Computed values

| Formula | Space group | expt. | Theory | Volume [Å³ per atom] |
|---|---|---|---|---|
| Cs4AgIBr2 | P2/m, no. 10 | - | r2SCAN+rVV10 | 50.7 |
| YMn2Al10 | Cmcm, no. 63 | - | DFT-r2SCAN | 16.1 |
| Ag3NbI2F6 | C2/m | - | DFT-r2SCAN | 21.1 |
| CsMo3O9 | C2/m, no. 12 | volume 15.06 Å³/atom (diffraction) | r2SCAN+U | 15.6 |
| KCdUTe3 | P21/m, no. 11 | - | r2SCAN+rVV10 | 36.4 |
| Sr2Ir12Si7 | P-3, no. 147 | - | DFT-r2SCAN | 15.3 |
| AgCrF6 | P-1, no. 2 | - | r2SCAN+U+rVV10 | 12.4 |
| Rb2PbPdBr6 | Fm-3m, no. 225 | - | r2SCAN+rVV10 | 33.5 |
| Ce2Pt3ZnSi4 | P-4m2, no. 115 | - | DFT-r2SCAN | 17.9 |
| SrCa2LaPd | P4/mmm, no. 123 | - | DFT-r2SCAN | 38.8 |
| La3Zn2Ge2 | Immm, no. 71 | - | DFT-r2SCAN | 25.5 |
| Mg5PdZn2 | I4/mcm | - | DFT-r2SCAN | 18.6 |
| CaCl2·2H2O | Pbcn | volume 14.76 Å³/atom (diffraction) | r2SCAN+rVV10 | 14.1 |
| Cu2ZrSb2O4Se2 | I4/mmm, no. 139 | - | DFT-r2SCAN | 14.8 |
| La3BN3 | P4/mmm, no. 123 | - | DFT-r2SCAN | 16.5 |
| Ta5Ru4Rh | P4/mmm, no. 123 | - | DFT-r2SCAN | 15.8 |